| Compound | Space group | Case | Method | Remark | Result | observed |
|---|---|---|---|---|---|---|
| trigonal Al10TaW | P312, trigonal | - | GGA-PBE | doubtful | density of states within about 0.4 eV of the Fermi level 0.284 states/eV per atom | - |
| VSeTe | R3m | - | r²SCAN | - | net magnetic moment 0.32 μB/atom | - |
| rhombohedral PbSnS2 | R-3m, rhombohedral | - | MACE-MPA-0 (machine-learned potential) | - | energy relative to the P4/mmm order -0.843 meV/atom | - |
| wurtzite BeSe | P63mc, hexagonal | - | r²SCAN | - | density 4.230 g/cm³; mean distance to the nearest neighbour 2.236 Å; lattice constant a 3.643 Å; lattice constant c 6.010 Å; shortest distance from Be to another atom 2.236 Å | BeSe (sphalerite, F-43m): density = 4.315 g/cm³ |
| MnGeO3 ilmenite | - | - | PBE+U | - | largest spin moment on one atom 4.562 μB | ordered moment = 4.6 μB (for Mn, at 4.2 K, by neutron diffraction, on a powder) |
| monoclinic V2CdO6 | C2/m, monoclinic | - | LAK | - | calculated band gap 3.00 eV | - |
| monoclinic Ta2YLaO8 | P2, monoclinic | (001) in-plane biaxial strain of +2.4%, no out-of-plane cell relaxation | GGA-PBE | doubtful | hole mass (harmonic mean over directions) 3.175 m_e | - |
| orthorhombic B2NP | Cmm2, orthorhombic | at 1.5 GPa | PBE+D3(BJ) | - | volume 12.0 Å³/atom | - |
| cubic NbSnBaKO6 | F-43m, cubic | - | DFT-LDA | doubtful: it includes the strain energy of another functional's geometry | formation energy -2.74 eV/atom | - |
| Li2CuW2O8 | P-1 | +1.5% uniaxial strain along [100] | GGA-PBE | doubtful | hole mass (harmonic mean over directions) 1.621 m_e | - |
| hexagonal TaCrS4 | P-6m2, hexagonal | (0001) in-plane biaxial strain of +4.5%, no out-of-plane cell relaxation | rev-vdW-DF2 | - | mean distance to the nearest neighbour 2.429 Å; shortest distance from Cr to its first shell of neighbours 2.377 Å; longest distance from Cr to its first shell of neighbours 2.377 Å | - |
| cubic Fe4As | P-43m, cubic | - | AM05 | - | calculated band gap 0.00 eV | - |
| rhombohedral NbKO3 | R3m, rhombohedral | uniaxial [0001] strain of +2%, laterally clamped | PET-MAD-S 1.6 (machine-learned potential) | - | energy relative to the unstrained cell 3.314 meV/atom; uniaxial stress, positive in tension 3.921 GPa | - |
| Li3OCl | Pm-3m | +2.25% biaxial strain in the (111) plane, other dimensions held | GGA-PBEsol | - | static dielectric constant 17.9 | - |
| tetragonal NbFePb2O6 | P4/mmm, tetragonal | (001) biaxial strain, ε = -0.8% | r²SCAN | - | volume 12.7 Å³/atom | - |
| tetragonal ordered SrZr0.5Ti0.5O3 | P4/mmm, tetragonal | - | HSE | - | calculated smallest direct gap 3.625 eV | - |